| Compound | Symmetry | System | Theory | Remark | Result | experiment |
|---|---|---|---|---|---|---|
| gallium chloride (GaCl₂) | Pnna | +3% biaxial strain in the (001) plane | PBEsol | - | lattice constant a 7.292 Å; lattice constant b 9.746 Å; density 2.803 g/cm³; mean distance to the nearest neighbour 2.324 Å; shortest distance from Cl to its first shell of neighbours 2.187 Å; longest distance from Cl to its first shell of neighbours 2.197 Å | GaCl2 (Pnna): a = 7.223, b = 9.721, c = 9.542 Å (diffraction, on the paper's own axes); unstrained GaCl2 (Pnna): density 2.74 g/cm³ |
| Mn₂Sn₄O₉F₂ | C2/m | - | PBE+U | - | lattice constant a 15.89 Å; lattice constant b 3.877 Å; lattice constant c 10.46 Å; β of the conventional cell 130.8 ° | - |
| TaSiC2 | P3m1 | +1.5% uniaxial strain along [0001] | PBE | - | lattice constant a 3.207 Å; lattice constant c 16.91 Å; density 7.710 g/cm³; mean distance to the nearest neighbour 1.976 Å; shortest distance from Si to its first shell of neighbours 1.925 Å; longest distance from Si to its first shell of neighbours 1.995 Å | - |
| Al₄SbPAs₂ | Pm | -1% biaxial strain in the (001) plane | PBEsol | - | lattice constant a 6.969 Å; lattice constant b 4.023 Å; lattice constant c 7.076 Å; density 3.638 g/cm³; mean distance to the nearest neighbour 2.439 Å; shortest distance from Sb to its first shell of neighbours 2.573 Å | - |
| V₆PtPd intermetallic | P4/mmm | - | PBE | - | lattice constant a 4.159 Å; lattice constant c 6.434 Å; density 9.061 g/cm³; mean distance to the nearest neighbour 2.628 Å; shortest distance from Pd to its first shell of neighbours 2.629 Å; longest distance from Pd to its first shell of neighbours 3.217 Å | - |
| GaPb₃ intermetallic | P6₃/mmc | +3% biaxial strain in the (0001) plane | PBE | - | lattice constant a 7.048 Å; lattice constant c 5.630 Å; density 9.480 g/cm³; mean distance to the nearest neighbour 3.451 Å; shortest distance from Ga to its first shell of neighbours 3.451 Å; longest distance from Ga to its first shell of neighbours 3.524 Å | - |
| cesium tungsten nitride (CsW₂N₆) | Fd3̄m | - | PBE | - | lattice constant a 10.75 Å; density 6.258 g/cm³; mean distance to the nearest neighbour 2.148 Å; shortest distance from W to its first shell of neighbours 1.985 Å; longest distance from W to its first shell of neighbours 1.985 Å | - |
| Ta₄S₃Se₅ | Pm | - | PBE+D3(BJ) | - | lattice constant a 5.851 Å; lattice constant b 3.376 Å; lattice constant c 12.52 Å; density 8.155 g/cm³; mean distance to the nearest neighbour 2.516 Å; β of the conventional cell 90.51 ° | - |
| lutetium cobalt platinum antimonide (LuCo₃Pt₂Sb) | R3̄m | - | PBE | - | lattice constant a 4.976 Å; lattice constant c 30.64 Å | - |
| LiFeP₂O₇ | P2₁ | -3% uniaxial strain along [001] | PBE | not the ground state | lattice constant a 4.957 Å; lattice constant b 8.334 Å; lattice constant c 6.831 Å; density 2.929 g/cm³; mean distance to the nearest neighbour 1.612 Å; shortest distance from P to its first shell of neighbours 1.519 Å | LiFeP2O7 (P21): a = 4.823, b = 8.081, c = 6.942 Å (powder, diffraction, on the paper's own axes) |
| fluorite-type CoSi₂ | - | - | r2SCAN | - | lattice constant a 5.314 Å; density 5.096 g/cm³; mean distance to the nearest neighbour 2.301 Å; shortest distance from Si to its first shell of neighbours 2.301 Å; longest distance from Si to its first shell of neighbours 2.301 Å | a = 5.364 Å (cubic), density 4.954 g/cm³ (cubic) |
| scandium aluminum nitride (ScAlN₂) | P4/mmm | at 6 GPa | PBE | - | lattice constant a 3.036 Å; lattice constant c 4.312 Å; density 4.176 g/cm³; mean distance to the nearest neighbour 2.147 Å; shortest distance from Sc to its first shell of neighbours 2.147 Å; longest distance from Sc to its first shell of neighbours 2.156 Å | - |
| Ge2BiSbS5 | R3m | - | rev-vdW-DF2 | - | lattice constant a 3.867 Å; lattice constant c 48.93 Å; density 5.004 g/cm³; mean distance to the nearest neighbour 2.644 Å; shortest distance from Bi to its first shell of neighbours 2.703 Å; longest distance from Bi to its first shell of neighbours 3.002 Å | - |
| C14 Laves phase TiFe₂ | P6₃/mmc | +1.2% uniaxial strain along [0001] | PBE | doubtful | lattice constant a 4.749 Å; lattice constant c 7.846 Å; density 6.915 g/cm³; mean distance to the nearest neighbour 2.500 Å; shortest distance from Fe to its first shell of neighbours 2.342 Å; longest distance from Fe to its first shell of neighbours 2.407 Å | unstrained TiFe2 (MgZn2 type, P63/mmc): a = 4.787, c = 7.815 Å (X-ray diffraction) |
| manganese bismuth vanadium oxide (Mn₂BiVO₆) | Cmcm | - | PBE+U | - | lattice constant a 8.296 Å; lattice constant b 12.88 Å; lattice constant c 5.625 Å | - |
| In₄NPAs₂ | Pm | -1.2% uniaxial strain along [010] | PBE | - | lattice constant a 6.762 Å; lattice constant b 4.066 Å; lattice constant c 7.204 Å; density 5.483 g/cm³; mean distance to the nearest neighbour 2.412 Å; shortest distance from In to its first shell of neighbours 2.210 Å | - |